[MACE-MPA-0 (machine-learned potential)] WNb2CN2 (P-6m2): shear modulus (Hill average) = 109.9 GPa, Young's modulus (Hill average) = 293.9 GPa, elastic constant C11 = 444.8 GPa, elastic constant C12 = 206.3 GPa, elastic constant C13 = 212.6 GPa, elastic constant C33 = 567.4 GPa
[rVV10] Ba2TiNbO6 (P4/mmm): density of states within about 0.2 eV of the Fermi level = 0.216 states/eV per atom
[DFT-PBEsol] wurtzite MgTe (P63mc): volume = 33.3 Å³/atom; vs measured: volume = 32.42 Å³/atom (diffraction)
[PBEsol0] BP, 2D sheet: computed smallest direct gap = 1.943 eV
[DFT-PBE] ScGe2TaO6 (Fm-3m): energy of formation = -1.99 eV/atom
[DFT-PBEsol] Ca2HgB2O6 (R-3m): mean electron mass = 0.36 m_e
[PET-OMat-S (machine-learned potential)] RhCu (P-6m2): volume = 13.2 Å³/atom
[DFT-PBE] hexagonal diamond (C), (0001) in-plane biaxial strain of -0.8%: strain normal to the (0001) plane = 0.020 %